{"formula": "LiPd", "sg": "P-6m2", "xc": "r²SCAN", "resistivity times mean free path along worst axis [×10⁻¹⁶ Ω m²]": 34.5}
{"formula": "In2SiF6", "sg": "P-3m1", "xc": "r²SCAN", "energy above hull [meV/atom]": 19, "cohesive energy [eV/atom]": 4.38, "density [g/cm³]": 4.43}
{"formula": "alpha-VIr", "sg": "Cmmm, #65", "xc": "r²SCAN", "bulk modulus [GPa]": 280}
{"formula": "Cs2PbZn2S4", "sg": "C2/m, #12", "xc": "r2SCAN+rVV10", "electron mass (at 9° from a) [m_e]": 0.22, "electron mass (at 9° from the normal to the ab plane) [m_e]": 1.5, "electron mass (along b) [m_e]": 1.5}
{"formula": "SrZrSb", "sg": "P4/nmm, #129", "xc": "r2SCAN+rVV10", "shear modulus [GPa]": 33.2, "Young's modulus [GPa]": 83.1, "Poisson ratio": 0.25, "density [g/cm³]": 5.72, "hydrostatic bulk modulus [GPa]": 54.7, "universal anisotropy index": 0.46}
{"formula": "AuZr6N4", "sg": "Cmcm, #63", "xc": "r²SCAN", "reflectance (450 nm) [%]": 48, "reflectance (550 nm) [%]": 54, "reflectance (633 nm) [%]": 58, "reflectance (650 nm) [%]": 59}
{"formula": "C12H11ClN4O", "sg": "P-1", "xc": "r2SCAN+rVV10", "mean Bader charge (C) [e]": 0.42, "mean Bader charge (H) [e]": 0.14, "mean Bader charge (O) [e]": -1.18, "mean Bader charge (N) [e]": -1.30, "mean Bader charge (Cl) [e]": -0.18}
{"formula": "ThIr2Ge2", "sg": "P4/nmm, #129", "xc": "r²SCAN", "formation energy [eV per atom]": -0.9}
{"formula": "C6H7N3O", "sg": "C2/c, #15", "xc": "r2SCAN+SOC", "valence spin splitting [meV]": 0.00, "valence spin splitting coefficient α [eV Å]": 0.00, "conduction spin splitting [meV]": 0.00, "conduction spin splitting coefficient α [eV Å]": 0.00}
{"formula": "Eu2Cd2As3", "sg": "C2/m, #12", "xc": "r2SCAN+rVV10", "states at the Fermi level per eV per atom of its element (Eu 5d)": 0.077, "states at the Fermi level per eV per atom of its element (Eu 4f)": 0.23, "states at the Fermi level per eV per atom of its element (Cd 4d)": 0.002, "states at the Fermi level per eV per atom of its element (As 4s)": 0.012, "states at the Fermi level per eV per atom of its element (As 4p)": 0.068}
{"formula": "ZnCo3F8", "sg": "C222, #21", "xc": "r2SCAN+U", "electrons per atom (filled shells, Zn 3d)": 10, "band centre from the valence band top (filled shells, Zn 3d) [eV]": -4.07, "electrons per atom (filled shells, Co 3d)": 7.1, "band centre from the valence band top (filled shells, Co 3d) [eV]": -2.17, "electrons per atom (filled shells, F 2p)": 5.7, "band centre from the valence band top (filled shells, F 2p) [eV]": -3.93}
{"formula": "Au8In", "sg": "I4/mmm, #139", "xc": "r²SCAN", "mean interband ε2 from 800 to 2500 nm": 16}
{"formula": "SrCoSeO6", "sg": "C2, #5", "xc": "r2SCAN+U", "effective density of valence states at 300 K [per cm³]": 7.7e+19, "distance to the next valence band of its spin [eV]": 0.31, "distance to the valence top of the other spin [eV]": 0.14}
{"formula": "Sc4CTe2S", "sg": "P2/m, #10", "xc": "HSE06", "computed band gap [eV]": 0.0}
{"formula": "Zr5In3S", "sg": "P63/mcm, #193", "xc": "r²SCAN", "mean interband ε2 from 800 to 2500 nm": 30}
{"formula": "Nd2OSeF2", "sg": "P63/m, #176", "xc": "r²SCAN", "field gradient Vzz (O) [×10²¹ V/m²]": 1.25, "field gradient's asymmetry (O)": 0.15, "quadrupole coupling size (O) [MHz]": 0.774, "highest NQR line (O) [MHz]": 0.231, "field gradient Vzz (Se) [×10²¹ V/m²]": -4.87, "field gradient's asymmetry (Se)": 0.76}
{"formula": "Mg2Rh3Sn", "sg": "Cmmm, #65", "xc": "r²SCAN", "remark": "metallic, and in good metals electrons carry most of the heat", "bulk over shear modulus": 1.79, "longitudinal sound speed [km/s]": 5.48, "transverse sound speed [km/s]": 3.10, "mean sound speed [km/s]": 3.45, "Debye temperature [K]": 414, "minimum lattice thermal conductivity [W/(m K)]": 1.1}
{"formula": "Ca2CuGeSi2", "sg": "Fmmm, #69", "xc": "r²SCAN", "quadrupole coupling size (Ge) [MHz]": 26.2, "highest NQR line (Ge) [MHz]": 4.35, "field gradient Vzz (Si) [×10²¹ V/m²]": -2.26, "field gradient's asymmetry (Si)": 0.79}
{"formula": "MgAg3Zn2", "sg": "P4/mmm, #123", "xc": "r²SCAN", "resistivity times mean free path along worst axis [×10⁻¹⁶ Ω m²]": 12.1}
{"formula": "Y3PdAl3Si2", "sg": "P-62m", "xc": "r²SCAN", "remark": "metallic, and in good metals electrons carry most of the heat", "electronic thermal conductivity by Wiedemann Franz at 300 K [W/(m K)]": 15, "bulk over shear modulus": 1.51, "longitudinal sound speed [km/s]": 6.21, "transverse sound speed [km/s]": 3.68, "mean sound speed [km/s]": 4.08, "Debye temperature [K]": 452, "minimum lattice thermal conductivity [W/(m K)]": 1.0}
{"formula": "ordered CaIn0.8Al0.2", "sg": "P4/mmm, #123", "xc": "r²SCAN", "interband ε2 (3 eV)": 8.2, "interband ε2 (5 eV)": 5.2}
{"formula": "K2Sn2Se5", "sg": "C2/c, #15", "xc": "r2SCAN+rVV10", "hole mass (at 17° from c) [m_e]": 0.55, "hole mass (along b) [m_e]": 2.5, "hole mass (at 17° from the normal to the bc plane) [m_e]": 2.8}
{"formula": "ReO3-type iron(III) fluoride", "sg": "Pm-3m, #221", "experiment": "FeF3 (R-3c): bulk modulus = 14 GPa (time-of-flight neutron powder diffraction to 8.28 GPa); FeF3 (hexagonal): density = 3.52 g/cm³", "xc": "r2SCAN+U", "shear modulus [GPa]": 52.4, "Young's modulus [GPa]": 136, "Poisson ratio": 0.30, "density [g/cm³]": 3.27, "hydrostatic bulk modulus [GPa]": 115, "universal anisotropy index": 3.2}
{"formula": "ZnCoIrO6", "sg": "P-31c, #163", "xc": "r2SCAN+U", "log moment slope with log volume": 1.42, "hydrostatic bulk modulus [GPa]": 148}
{"formula": "Pd6Sb2Se", "sg": "P-62m, #189", "xc": "r²SCAN", "reflectance (450 nm) [%]": 42, "reflectance (550 nm) [%]": 56, "reflectance (633 nm) [%]": 55, "reflectance (650 nm) [%]": 55}
{"formula": "ZnSc2O4", "sg": "Fd-3m, #227", "xc": "r²SCAN", "field gradient Vzz (Zn) [×10²¹ V/m²]": 0.00, "field gradient Vzz (Sc) [×10²¹ V/m²]": -0.73, "field gradient's asymmetry (Sc)": 0.00, "quadrupole coupling size (Sc) [MHz]": 3.90, "highest NQR line (Sc) [MHz]": 0.836, "field gradient Vzz (O) [×10²¹ V/m²]": 4.42}
{"formula": "SrLuSi4N7", "sg": "P63mc, #186", "xc": "r²SCAN", "electron effective mass [electron masses]": 0.51}
{"formula": "Hf6CuC4", "sg": "Cmcm, #63", "xc": "r²SCAN", "resistivity times mean free path along worst axis [×10⁻¹⁶ Ω m²]": 44.3}
{"formula": "CaAu2SnGe", "sg": "P4/nmm, #129", "case": "119Sn Mössbauer spectrum", "xc": "r²SCAN", "isomer shift against CaSnO3 or SnO2 (Sn) [mm/s]": 2.19, "quadrupole splitting (Sn) [mm/s]": 0.65, "field gradient Vzz (Sn) [×10²¹ V/m²]": -7.86, "field gradient's asymmetry (Sn)": 0.00}
{"formula": "V3Mn8In", "sg": "P3m1, #156", "xc": "r²SCAN", "mean Bader charge (V) [e]": 0.73, "mean Bader charge (Mn) [e]": -0.26, "mean Bader charge (In) [e]": -0.14}
{"formula": "RhIrPt6", "sg": "P4/mmm", "xc": "r²SCAN", "magnetic moment [μB per atom]": 0.0}
{"formula": "C2H6Ag2N12", "sg": "C2/c, #15", "xc": "r2SCAN+rVV10", "electron mass (along b) [m_e]": 7.8, "electron mass (along c) [m_e]": 12}